Computed values

Hf5Ru3 (P4/mmm, no. 123), in the unit cell of Ti5Ru3; hybrid DFT (HSE06); calculated band gap 0.00 eV
Ba2La2O5 (P21/c, no. 14), -0.75% isotropic strain within the (001) plane; hybrid DFT (HSE06); calculated band gap 5.38 eV
Sr3Sc2Cu2O5Se2 (I4/mmm); hybrid DFT (HSE06); calculated band gap 2.79 eV [observed: band gap = 2.9 eV]
CuAsO4 (C2/m); HSE06+D3(BJ); calculated band gap 2.02 eV
Ta5MoSi8 (Amm2, no. 38); AM05; calculated band gap 0.00 eV
RuN3O3I (P63mc), on the lattice of RuN3O3Br; HSE06+D3; calculated band gap 1.81 eV
Cu2CdSnS2Se2 (C2); evGW0@r²SCAN; calculated band gap 0.36 eV
Fe2TiO4 (Fd-3m, no. 227); DFT (r2SCAN); calculated band gap 0.00 eV [observed: band gap = 2.2 eV]
MgAlB4 (P6/mmm, no. 191); hybrid DFT (HSE06); calculated band gap 0.00 eV [observed: MgAlB4 (phase not stated): band gap = 0 eV (a metal, no gap)]
C6H10O3 (P32, no. 145), P = 8 GPa; DD-r²SCANH; calculated band gap 8.10 eV
Mn3Fe2Ni2 (Imm2), at 20 GPa; DFT (PBEsol) (remark: doubtful); calculated band gap 0.00 eV
PbMgS2 (P3m1, no. 156), P = 2 GPa; HSE06@PBE; calculated band gap 1.71 eV
C6H10O6 (C2, no. 5); rev-vdW-DF2; calculated band gap 4.29 eV
K2Li2SrP2 (R-3m, no. 166), -1% isotropic strain within the (0001) plane; r²SCAN+rVV10; calculated band gap 0.00 eV
NbPt3S3Se5 (P3m1, no. 156), ε_[0001] = +1.5%, uniaxial; HSE06+D3(BJ); calculated band gap 0.00 eV
SrPbTeO6 (P312, no. 149); r²SCAN+D3(BJ); calculated band gap 2.34 eV
CdHgOTe (P-4, no. 81), -0.75% isotropic strain within the (001) plane; hybrid DFT (HSE06); calculated band gap 0.00 eV
Bi2GaS4Cl (C2/m, no. 12), P = 1.5 GPa; mBEEF; calculated band gap 1.91 eV
tetragonal CaTiO3 (I4/mcm), +2.25% shear strain between [100] and [001]; r²SCAN0; calculated band gap 4.87 eV [observed: unstrained CaTiO3 (orthorhombic, Pnma): band gap = 3.6 eV]
Mg6MnO8 (Fm-3m); hybrid DFT (HSE06); calculated band gap 4.17 eV
C12H10Se2 (P21/c, no. 14); HISS; calculated band gap 3.23 eV
MgTaCo2 (Fm-3m), on the lattice of MgTaRu2; DFT (r2SCAN); calculated band gap 0.00 eV
TiCr2NbO8 (C222, no. 21), P = 6 GPa; hybrid DFT (HSE06); calculated band gap 0.00 eV
Pd4AuIn (C2/m, no. 12), (001) plane strained biaxially by +1.6%, remaining dimensions unchanged; DFT-LDA; calculated band gap 0.00 eV
Pb3MgS4 (Cmmm, no. 65); PBE0; calculated band gap 1.38 eV
ZrRuFeAl (F-43m, no. 216); r²SCAN+SOC; calculated band gap 0.00 eV
V3B2 (P4/mbm, no. 127), (001) plane strained biaxially by +1.6%, remaining dimensions unchanged; hybrid DFT (HSE06); calculated band gap 0.00 eV [observed: unstrained V3B2 (P4/mbm): band gap = 0 eV (metallic, no gap)]
SrAsF (Cmcm, no. 63); hybrid DFT (HSE06); calculated band gap 0.00 eV
Zr8Cr (I4/mmm, no. 139); HISS; calculated band gap 0.00 eV
La2MnO4 (Fmmm, no. 69); SOGGA; calculated band gap 0.00 eV
As4Te3 (R-3m, no. 166), -1.6% isotropic strain within the (0001) plane; DFT-LDA; calculated band gap 0.00 eV
Hf3NiP (Cmcm, no. 63); DFT-LDA; calculated band gap 0.00 eV